Simulation summary

Calculations on MgSnCu3Ag [R3m] with PET-OMAD-S (machine-learned potential) yield an incompressibility of 99 GPa.
With r²SCAN, we obtain for AlAs (aluminium arsenide) (ε_biax = +0.5% in the (111) plane) a strain energy of 0.608 meV/atom and an average of the two in-plane principal stresses (tension taken as positive) of 0.857 GPa.
With HSE06, we obtain for tetragonal SrAgLiSi₂ [I4̄m2] an incompressibility of 55 GPa.
With PET-OMat-S (machine-learned potential), we obtain for c-boron monophosphide (ε_biax = -2% in the (110) plane) a strain energy of 11.90 meV/atom and an average of the two in-plane principal stresses (tension taken as positive) of -8.430 GPa.
Calculations on tetragonal Mn₂CdSi [P4/mmm] with LDA+SOC yield a density of states within about 0.2 eV of the Fermi energy of 0.665 states/eV per atom, a largest on-site spin moment of 2.099 μ_B and a maximum on-site orbital magnetic moment (absolute value) of 0.034 μ_B.
Calculations on tetragonal YRuRh₂C [P4/mmm] with r²SCAN+D3(BJ)-ATM yield an average volume per atom of 14.2 Å³/atom.
With PBEsol+DMFT, we obtain for orthorhombic FePtNi₂ [F222] a theoretical band gap of 0.00 eV.
Calculations on hcp elemental rhodium [P6₃/mmc] (at 8 GPa) with PBEsol (remark: doubtful) yield an average vF of 4.048 10⁵ m/s.
Calculations on tetragonal MnAg₂AuS₄ [I4̄2m] (ε_biax = +0.5% in the (001) plane) with LDA yield a density of states within about 0.2 eV of the Fermi energy of 0.463 states/eV per atom, a spin polarization around the Fermi energy of 63.23 % and a largest on-site spin moment of 2.246 μ_B.
With SCAN+rVV10, we obtain for rhombohedral ordered Hg₀.₂₅Zn₀.₇₅Se₀.₅Te₀.₅ [R3m] (uniaxial strain ∥ [11̄00]: +1%) a theoretical band gap of 0.00 eV.
With r²SCAN, we obtain for SnSi4O9 [C2] an average volume per atom of 11.2 Å³/atom.
With r²SCAN, we obtain for orthorhombic ordered Sr₀.₅Ca₀.₅Mg₂ZnSn [Amm2] (remark: without LO-TO splitting) a highest-frequency Γ mode without LO–TO splitting of 266 cm-1.
With r²SCAN+D3(BJ), we obtain for trigonal WTiS₃Te [P3m1] a theoretical band gap of 0.00 eV.
With MACE-MPA-0 (machine-learned potential), we obtain for WMoSiGe3 [Cm] (+0.5% uniaxial strain along [100]) a lowest zone-center optical phonon frequency (negative if imaginary) of 121.8 cm-1.
Calculations on trigonal SnTiS₂Se₂ [P3m1] with rMS-RPBEl yield a theoretical smallest valence-to-conduction band gap at the same k-point of 0.371 eV.
With HSE06, we obtain for tetragonal BaCa₄Cd [P4/mmm] (ε_biax = +3% in the (001) plane) (remark: without LO-TO splitting) a highest-frequency Γ mode without LO–TO splitting of 169 cm-1.
Calculations on tetragonal LuCo₂Ge₂ [I4/mmm] (uniaxial strain ∥ [001]: +3%) with HSE06 yield an average volume per atom of 15.2 Å³/atom.
Calculations on orthorhombic AgBF₄ (silver fluoborate) [Cmcm] with r²SCAN yield a formation energy of -2.51 eV/atom.
With r²SCAN, we obtain for tetragonal Zr₄CoPd [P4/mmm] (remark: doubtful) an average volume per atom of 19.4 Å³/atom.
Calculations on Al5P2AsSb2 [R3m] with MACE-MPA-0 (machine-learned potential) yield an incompressibility of 73 GPa.
Calculations on BaSr3Ni4Si4 [I4mm] (at 3 GPa) with r²SCAN yield a lowest zone-center optical phonon frequency (negative if imaginary) of 86.02 cm-1.
With PET-OMAD-S (machine-learned potential), we obtain for rhombohedral In₂SbAlAs₄ [R3m] a lowest zone-center optical phonon frequency (negative if imaginary) of 33.40 cm-1.
With N12, we obtain for trigonal Al₃BP₃Sb [P3m1] an average volume per atom of 19.4 Å³/atom.
Calculations on Zr2CO [R3m] with HSE06 yield a density of states within about 0.2 eV of the Fermi energy of 0.106 states/eV per atom.
With HSE06, we obtain for orthorhombic Cu₂SiS₃ [Cmc2₁] an average volume per atom of 17.9 Å³/atom.
Calculations on tetragonal Mo₂IrSi₃ [P4/mmm] with AM05 yield a density of states within about 0.2 eV of the Fermi energy of 0.606 states/eV per atom.
Calculations on trigonal ordered PdSe₀.₇₅S₁.₂₅ [P3m1] with r²SCAN+D3(BJ) yield a lowest zone-center optical phonon frequency (negative if imaginary) of 116.2 cm-1.
With r²SCAN+D3(BJ)-ATM, we obtain for monoclinic LuScNb₂O₈ [Cm] an average volume per atom of 14.2 Å³/atom.
Calculations on TaPt8 [I4/mmm] (+1.6% uniaxial strain along [100]) with r²SCAN+D3(BJ)-ATM yield a density of states within about 0.2 eV of the Fermi energy of 0.815 states/eV per atom, a strain energy of 2.525 meV/atom and a uniaxial tensile stress (negative in compression) of 3.200 GPa.
Calculations on orthorhombic Mo₂Sn₃Sb [Fmm2] with LDA (VWN) yield a density of states within about 0.2 eV of the Fermi energy of 0.525 states/eV per atom.
Calculations on monoclinic ordered Ga₀.₂₅Al₀.₇₅N [C2/m] (ε_biax = -1% in the (001) plane) with PET-MAD-S 1.6 (machine-learned potential) yield an average volume per atom of 8.4 Å³/atom.
With r²SCAN0, we obtain for ilmenite-type MgGeO3 [R-3] (-3% uniaxial strain along [0001], other dimensions held) a theoretical smallest valence-to-conduction band gap at the same k-point of 7.358 eV. In experiments on unstrained MgGeO3 (Pbca), the optical gap is 5.68 eV (polycrystal, 295 K, diffuse reflectance).